Calculated properties

r²SCAN gives rock-salt LiBr [Fm-3m] an atomic volume of 20.6 Å3/atom. Measurements on it find a volume of 20.81 Å³/atom (diffraction).